First-principles data

Within DFT-r2SCAN, TiMnIr6 [P-6m2] is found to have an aggregate shear-wave velocity V_S of 2.830 km/s and a θ_D from the mean sound velocity of 388.4 K.

Within DFT-r2SCAN, Co2BiSbO6 [R-3] is found to have a formation energy per atom of -1.29 eV atom⁻¹.

La2Bi4O8BrCl [I4/mmm] was studied in MS0, where its directionally averaged hole effective mass (harmonic mean) equals 0.932 m_0.

Within DFT-PBEsol, Co3PtCu4 [P2/m] (-1.6% (001) biaxial strain) is found to have an atomic volume of 11.5 A^3/atom.

FeP [I4/mmm] was studied in LDA+U, where its atomic volume equals 14.0 A^3/atom. When FeP (Pna21) is measured, the volume is 11.65 Å³/atom (diffraction).

FeIr4Zn2Sn [P4/mmm] was studied in MACE-MPA-0 (machine-learned potential) (remark: doubtful: it relaxed to a cell whose proportions differ from the given one's by over 8%), where its bulk elastic modulus equals 216 GPa.

Within DFT-PBEsol, ordered FeSn0.5Si0.5 [P4/mmm] (remark: doubtful) is found to have a bulk elastic modulus of 194 GPa.

Within DFT (LDA), MnZrO3 [R3c] (-0.75% biaxial strain in the (0001) plane) is found to have a magnetic moment of 0.00 μ_B/atom.

Within DFT-HSE06, Fe7Au9 [I4/mmm] (on the lattice of Fe7Pd9) is found to have a computed band gap of 0.00 eV.

Within DFT-r2SCAN, Ti6NiS2 [P-62m] is found to have a D(E) averaged from about 0.2 eV below to about 0.2 eV above E_F of 0.496 states/eV per atom.

beta-MgMoO4 [C2/m] (+3% uniaxial strain along [100]) was studied in DFT-r2SCAN (remark: doubtful), where its directionally averaged hole effective mass (harmonic mean) equals 5.772 m_0.

Zr3Ti3N [P1] (at p = 4.5 GPa) was studied in DFT-r2SCAN, where its D(E) averaged from about 0.2 eV below to about 0.2 eV above E_F equals 0.864 states/eV per atom.

ZrFeRhGa [F-43m] was studied in DFT-HSE06 (remark: doubtful), where its computed band gap equals 0.88 eV.

scheelite-type BaWO4 (uniaxial strain ∥ [001]: -1.2%) was studied in DFT-HSE06, where its atomic volume equals 16.9 A^3/atom.

Rb2K2ZnP2 [R-3m] was studied in PET-OMat-S (machine-learned potential), where its elastic stiffness c44 equals 4.67 GPa, its Poisson's ratio ν_H in the Hill approximation equals 0.290, its longitudinal wave velocity of the polycrystalline aggregate equals 3.213 km/s, its aggregate shear-wave velocity V_S equals 1.748 km/s and its θ_D from the mean sound velocity equals 173.9 K.

Within LAK, Pt4Cu2InGa [I4/mmm] is found to have a computed band gap of 0.00 eV.

Within DFT-PBEsol, CaMn2O8 [P-3m1] (remark: doubtful: it includes the strain energy of another functional's geometry) is found to have a formation energy per atom of -1.59 eV atom⁻¹.

Within HSE12, K4AuCuAsP [Cm] (at 1 GPa) is found to have a computed band gap of 1.94 eV.

Within rev-vdW-DF2, MnFe2Co4Pt2 [P3m1] is found to have a magnetic moment of 1.54 μ_B/atom.

Within SevenNet-0 (machine-learned potential), YRuO3 [Pnma] is found to have an atomic volume of 11.8 A^3/atom.

Fe2Pt7 [P-31m] was studied in MACE-MPA-0 (machine-learned potential) (remark: without LO-TO splitting), where its top zone-centre optical mode equals 220 1/cm.

Within DFT-r2SCAN, In2Ga3P4Sb [Cm] is found to have an electron band mass of 0.09 m_0.

BaNiC2O6 [R-3m] was studied in DFT-PBEsol (remark: not the ground state; doubtful), where its electron band mass equals 1.55 m_0.

Within DFT-PBEsol, TiRh4Al5 [P4/mmm] (-1.5% (001) biaxial strain) is found to have an atomic volume of 13.5 A^3/atom.